(0 1 0)-oriented CuLaSrSe₃ surface (P2₁/m), 4.1 Å film / HISS+SOC / calculated minimum direct energy gap: 3.173 eV
(1 0 0)-oriented CdK₂Cl₄ surface (C2/m), 17.2 Å film / HISS / calculated minimum direct energy gap: 5.948 eV
Fr5HF4 (I4/m), (001) surface, 12.3 Å film / HISS / calculated minimum direct energy gap: 3.611 eV
(1 0 1)-oriented Tl₂PdBr₂Cl₄ surface (I4/mmm), 11.3 Å film / HSE06 / calculated minimum direct energy gap: 2.120 eV
(112̄0)-oriented CaSrNCl surface (R3m), 11.2 Å film / r2SCAN / calculated minimum direct energy gap: 1.446 eV
Y2LuScO6 (P21/c) / r2SCAN / calculated minimum direct energy gap: 4.442 eV
(101̄0)-oriented InAg₂ScO₄ surface (P3̄m1), 14.0 Å film / HSE12s / calculated minimum direct energy gap: 2.759 eV
MoSeTe (P6₃mc), nanosheet, 2 layers / GW (G0W0@HSE06) / calculated minimum direct energy gap: 1.336 eV
(0 0 1)-oriented TiO₂ surface (Pnma), 13.6 Å film / WC / calculated minimum direct energy gap: 2.610 eV [observed: bulk TiO2 (anatase, I41/amd): smallest direct gap 3.98 eV (experiment quoted from earlier work)]
LuLiTe₂ (R3̄m) / mBEEF / calculated minimum direct energy gap: 2.724 eV
AlBiO₃, (001) slab, about 10 Å thick (on the ordered crystal's own axes), with La for the outermost Bi / HSE06 / calculated minimum direct energy gap: 4.370 eV
(0 1 0)-oriented GaIn₂P₂Sb surface (Imm2), 6.3 Å film / mBEEF / calculated minimum direct energy gap: 1.008 eV
(1 0 0)-oriented GaLaSrO₄ surface (I4mm), 3.8 Å film / HSE06 / calculated minimum direct energy gap: 4.212 eV
(1 0 0)-oriented ordered Mg₀.₄Cd₀.₆Te surface (Imm2), 4.6 Å film / WC / calculated minimum direct energy gap: 2.580 eV [observed: Mg0.4Cd0.6Te (alloy, F-43m): band gap 2.35 eV (film, 5 K)]
ZrBrCl (R3m) / r²SCAN+D3(BJ) / calculated minimum direct energy gap: 1.547 eV
(112̄0)-oriented BiCuSr surface (R3m), 6.9 Å film / HSE06 / calculated minimum direct energy gap: 0.393 eV
AcSCl (F-43m), (110) surface, 12.3 Å film / PBEsol / calculated minimum direct energy gap: 3.184 eV
(1 0 0)-oriented ordered In₀.₅Al₀.₅As₀.₅Sb₀.₅ surface (Pmn2₁), 6.5 Å film / HSE12 / calculated minimum direct energy gap: 1.952 eV
ZnSnSe₂ (P6₃mc) / HISS / calculated minimum direct energy gap: 1.358 eV
(1 0 0)-oriented ordered In₀.₈Ga₀.₂As surface (I4̄), 14.2 Å film / MS0 / calculated minimum direct energy gap: 0.991 eV [observed: In0.8Ga0.2As (alloy, zinc blende, F-43m): band gap 0.55 eV (film, 77 K, photoluminescence)]
RhSbS₃ (P2₁/m), nanosheet, 1 layer / HISS / calculated minimum direct energy gap: 1.591 eV
(112̄0)-oriented YSiO surface (R3̄m), 7.5 Å film / HSE06 / calculated minimum direct energy gap: 0.296 eV
NaInSi2O6 (C2/c), (001) surface, 5.1 Å film / vdW-DF2 / calculated minimum direct energy gap: 1.031 eV
Al₂O₃ (C2/c) / HSE06 / calculated minimum direct energy gap: 6.554 eV [observed: Al2O3 (corundum, R-3c): band gap 9.1 eV (300 K, normal-incidence specular reflectance)]